Simulation summary

Compound & Symmetry & Case & Theory & Result & experiment \\
\hline
Cs3 Cu1 Ge4 & No. 59 & temperature: 300 & Boltzmann equation in r2SCAN & mean κ$_{lat}$ at T = 300 K obtained by solving the phonon Boltzmann equation with r2SCAN force constants 0.53 W/(m K) & - \\
layered LiRhO$_2$ & - & temperature: 300, grain: 20 & Boltzmann equation in r2SCAN & mean κ$_{lat}$ at T = 300 K obtained by solving the phonon Boltzmann equation with r2SCAN force constants 6.36 W/(m K); lowest directional κ$_L$ at 300 K (r2SCAN, phonon BTE) 2.77 W/(m K); lattice thermal conductivity anisotropy ratio κ$_{max}$/κ$_{min}$ at 300 K (BTE, r2SCAN) 2.94; mean relative phonon linewidth at 300 K (BTE, r2SCAN) 6.2 %; ratio of coherence conductivity κ$_c$ to total lattice thermal conductivity κ$_L$ at 300 K (BTE with the r2SCAN functional) 5 %; κ$_L$ (r2SCAN, T = 300 K, grain size 20 nm) 4.3 W/(m K) & - \\
Al2 Se4 Sr1 & No. 97 & temperature: 300 & Boltzmann equation in r2SCAN & mean κ$_{lat}$ at T = 300 K obtained by solving the phonon Boltzmann equation with r2SCAN force constants 2.17 W/(m K); smallest principal value of the lattice thermal conductivity tensor at 300 K calculated with the r²SCAN functional 1.16 W/(m K); ratio of the largest to the smallest principal lattice thermal conductivity at 300 K calculated with r2SCAN 3.6; r2SCAN average phonon linewidth-to-frequency ratio at 300 K 1.7 %; ratio of coherence conductivity κ$_c$ to total lattice thermal conductivity κ$_L$ at 300 K (BTE with the r2SCAN functional) 5 % & - \\
LiBiF4 & I41/a & temperature: 300 & Boltzmann equation in r2SCAN & mean κ$_{lat}$ at T = 300 K obtained by solving the phonon Boltzmann equation with r2SCAN force constants 2.07 W/(m K) & - \\
Li3Sr2Cu2N3 & Cmmm & temperature: 300 & Boltzmann equation in r2SCAN & mean κ$_{lat}$ at T = 300 K obtained by solving the phonon Boltzmann equation with r2SCAN force constants 8.44 W/(m K); smallest principal value of the lattice thermal conductivity tensor at 300 K calculated with the r²SCAN functional 2.57 W/(m K); ratio of the largest to the smallest principal lattice thermal conductivity at 300 K calculated with r2SCAN 6.0; r2SCAN average phonon linewidth-to-frequency ratio at 300 K 2.7 %; ratio of coherence conductivity κ$_c$ to total lattice thermal conductivity κ$_L$ at 300 K (BTE with the r2SCAN functional) 4 % & - \\
Au1 O2 Y1 & No. 166 & temperature: 300, grain: 20 & Boltzmann equation in r2SCAN & mean κ$_{lat}$ at T = 300 K obtained by solving the phonon Boltzmann equation with r2SCAN force constants 5.39 W/(m K); lowest directional κ$_L$ at 300 K (r2SCAN, phonon BTE) 4.08 W/(m K); lattice thermal conductivity anisotropy ratio κ$_{max}$/κ$_{min}$ at 300 K (BTE, r2SCAN) 1.48; mean relative phonon linewidth at 300 K (BTE, r2SCAN) 6.2 %; ratio of coherence conductivity κ$_c$ to total lattice thermal conductivity κ$_L$ at 300 K (BTE with the r2SCAN functional) 3 %; κ$_L$ (r2SCAN, T = 300 K, grain size 20 nm) 3.2 W/(m K) & - \\
Br2 Yb1 & No. 58 & - & Boltzmann equation in r2SCAN+rVV10 & mean κ$_{lat}$ at T = 300 K obtained by solving the phonon Boltzmann equation with r2SCAN force constants 1.08 W/(m K) & - \\
Ga2HfSe4 & P-3m1 & temperature: 300 & Boltzmann equation in r2SCAN+D4 & mean κ$_{lat}$ at T = 300 K obtained by solving the phonon Boltzmann equation with r2SCAN force constants 9.41 W/(m K) & - \\
xenotime-type LaPO$_4$ & - & temperature: 300 & Boltzmann equation in r2SCAN & mean κ$_{lat}$ at T = 300 K obtained by solving the phonon Boltzmann equation with r2SCAN force constants 10.83 W/(m K) & LaPO4 (P21/c): thermal conductivity 3.61 W/(m K) (polycrystal, 298 K, from thermal diffusivity) \\
Li2 Mo3 N6 Zn2 & No. 156 & temperature: 300 & Boltzmann equation in r2SCAN & mean κ$_{lat}$ at T = 300 K obtained by solving the phonon Boltzmann equation with r2SCAN force constants 13.24 W/(m K); lowest directional κ$_L$ at 300 K (r2SCAN, phonon BTE) 1.10 W/(m K); lattice thermal conductivity anisotropy ratio κ$_{max}$/κ$_{min}$ at 300 K (BTE, r2SCAN) 17.48; mean relative phonon linewidth at 300 K (BTE, r2SCAN) 1.1 %; ratio of coherence conductivity κ$_c$ to total lattice thermal conductivity κ$_L$ at 300 K (BTE with the r2SCAN functional) 2 % & - \\
β-VO(PO$_4$) & No. 62 & temperature: 300 & Boltzmann equation in r2SCAN & mean κ$_{lat}$ at T = 300 K obtained by solving the phonon Boltzmann equation with r2SCAN force constants 4.55 W/(m K); smallest principal value of the lattice thermal conductivity tensor at 300 K calculated with the r²SCAN functional 1.79 W/(m K); ratio of the largest to the smallest principal lattice thermal conductivity at 300 K calculated with r2SCAN 3.7; r2SCAN average phonon linewidth-to-frequency ratio at 300 K 1.9 %; ratio of coherence conductivity κ$_c$ to total lattice thermal conductivity κ$_L$ at 300 K (BTE with the r2SCAN functional) 12 % & - \\
K2 Ni3 S4 & No. 70 & - & Boltzmann equation in r2SCAN & mean κ$_{lat}$ at T = 300 K obtained by solving the phonon Boltzmann equation with r2SCAN force constants 2.17 W/(m K) & - \\
O4 Ti1 Zn2 & No. 91 & temperature: 300 & Boltzmann equation in r2SCAN & mean κ$_{lat}$ at T = 300 K obtained by solving the phonon Boltzmann equation with r2SCAN force constants 4.99 W/(m K); smallest principal value of the lattice thermal conductivity tensor at 300 K calculated with the r²SCAN functional 4.90 W/(m K); lattice thermal conductivity anisotropy ratio κ$_{max}$/κ$_{min}$ at 300 K (BTE, r2SCAN) 1.06; mean relative phonon linewidth at 300 K (BTE, r2SCAN) 4.6 %; ratio of coherence conductivity κ$_c$ to total lattice thermal conductivity κ$_L$ at 300 K (BTE with the r2SCAN functional) 15 % & - \\
Ho1 La3 O4 Te2 & No. 38 & temperature: 300 & Boltzmann equation in r2SCAN & mean κ$_{lat}$ at T = 300 K obtained by solving the phonon Boltzmann equation with r2SCAN force constants 3.77 W/(m K); lowest directional κ$_L$ at 300 K (r2SCAN, phonon BTE) 1.86 W/(m K); lattice thermal conductivity anisotropy ratio κ$_{max}$/κ$_{min}$ at 300 K (BTE, r2SCAN) 2.56; mean relative phonon linewidth at 300 K (BTE, r2SCAN) 1.9 %; ratio of coherence conductivity κ$_c$ to total lattice thermal conductivity κ$_L$ at 300 K (BTE with the r2SCAN functional) 6 % & - \\
Ba1 Cu1 P3 Si2 & No. 11 & - & Boltzmann equation in r2SCAN & mean κ$_{lat}$ at T = 300 K obtained by solving the phonon Boltzmann equation with r2SCAN force constants 1.72 W/(m K) & - \\
orthorhombic LaLuO$_3$ & - & - & Boltzmann equation in r2SCAN & mean κ$_{lat}$ at T = 300 K obtained by solving the phonon Boltzmann equation with r2SCAN force constants 2.81 W/(m K) & - \\
rhombohedral LaAlO3 & R-3c & temperature: 300, grain: 20 & Boltzmann equation in r2SCAN & mean κ$_{lat}$ at T = 300 K obtained by solving the phonon Boltzmann equation with r2SCAN force constants 10.14 W/(m K); lowest directional κ$_L$ at 300 K (r2SCAN, phonon BTE) 9.47 W/(m K); lattice thermal conductivity anisotropy ratio κ$_{max}$/κ$_{min}$ at 300 K (BTE, r2SCAN) 1.21; mean relative phonon linewidth at 300 K (BTE, r2SCAN) 2.1 %; ratio of coherence conductivity κ$_c$ to total lattice thermal conductivity κ$_L$ at 300 K (BTE with the r2SCAN functional) 7 %; κ$_L$ (r2SCAN, T = 300 K, grain size 20 nm) 6.8 W/(m K) & thermal conductivity 0.32 W/(cm K) (single crystal, substrate at superconducting YBCO bolometer operating temperature) \\
I1 O1 Tb1 & No. 129 & temperature: 300 & Boltzmann equation in r2SCAN+rVV10 & mean κ$_{lat}$ at T = 300 K obtained by solving the phonon Boltzmann equation with r2SCAN force constants 6.91 W/(m K); lowest directional κ$_L$ at 300 K (r2SCAN, phonon BTE) 0.76 W/(m K); lattice thermal conductivity anisotropy κ$_{max}$/κ$_{min}$ at 300 K (dispersion-corrected r2SCAN) 13.2; mean fractional phonon linewidth ⟨Γ/ω⟩ at T = 300 K from vdW-corrected r²SCAN 1.4 %; ratio of coherence conductivity κ$_c$ to total lattice thermal conductivity κ$_L$ at 300 K (BTE with the r2SCAN functional) 1 % & - \\
marcasite-type OsP$_2$ & - & temperature: 300 & Boltzmann equation in r2SCAN & mean κ$_{lat}$ at T = 300 K obtained by solving the phonon Boltzmann equation with r2SCAN force constants 39.09 W/(m K) & - \\
Pt1 Se4 Zr1 & No. 164 & temperature: 300 & Boltzmann equation in r2SCAN+rVV10 & mean κ$_{lat}$ at T = 300 K obtained by solving the phonon Boltzmann equation with r2SCAN force constants 19.18 W/(m K) & - \\
wurtzite AlN & P63mc & - & Boltzmann equation in r2SCAN & mean κ$_{lat}$ at T = 300 K obtained by solving the phonon Boltzmann equation with r2SCAN force constants 337.08 W/(m K) & thermal conductivity 260 W/(m K) (wurtzite) \\
K2GaAs2 & Pnma & temperature: 300 & Boltzmann equation in r2SCAN+rVV10 & mean κ$_{lat}$ at T = 300 K obtained by solving the phonon Boltzmann equation with r2SCAN force constants 0.60 W/(m K); mean fractional phonon linewidth ⟨Γ/ω⟩ at T = 300 K from vdW-corrected r²SCAN 2.9 %; coherence fraction κ$_C$/(κ$_P$ + κ$_C$) at 300 K in vdW-corrected r2SCAN 22 % & - \\
F1 S1 Sm1 & No. 129 & temperature: 300 & Boltzmann equation in r2SCAN & mean κ$_{lat}$ at T = 300 K obtained by solving the phonon Boltzmann equation with r2SCAN force constants 5.48 W/(m K); smallest principal value of the lattice thermal conductivity tensor at 300 K calculated with the r²SCAN functional 4.83 W/(m K); ratio of the largest to the smallest principal lattice thermal conductivity at 300 K calculated with r2SCAN 1.2; r2SCAN average phonon linewidth-to-frequency ratio at 300 K 2.2 %; ratio of coherence conductivity κ$_c$ to total lattice thermal conductivity κ$_L$ at 300 K (BTE with the r2SCAN functional) 3 % & - \\
Ga1 N2 Na1 Zn1 & No. 156 & temperature: 300 & Boltzmann equation in r2SCAN & mean κ$_{lat}$ at T = 300 K obtained by solving the phonon Boltzmann equation with r2SCAN force constants 8.91 W/(m K); ratio of coherence conductivity κ$_c$ to total lattice thermal conductivity κ$_L$ at 300 K (BTE with the r2SCAN functional) 2 % & - \\
Ag2InGaS4 & I-4 & - & Boltzmann equation in r2SCAN & mean κ$_{lat}$ at T = 300 K obtained by solving the phonon Boltzmann equation with r2SCAN force constants 0.78 W/(m K); lattice thermal conductivity anisotropy ratio κ$_{max}$/κ$_{min}$ at 300 K (BTE, r2SCAN) 1.08; lowest directional κ$_L$ at 300 K (r2SCAN, phonon BTE) 0.74 W/(m K) & - \\
La2 O2 Te1 & No. 139 & temperature: 300 & Boltzmann equation in r2SCAN & mean κ$_{lat}$ at T = 300 K obtained by solving the phonon Boltzmann equation with r2SCAN force constants 7.93 W/(m K); ratio of coherence conductivity κ$_c$ to total lattice thermal conductivity κ$_L$ at 300 K (BTE with the r2SCAN functional) 1 % & - \\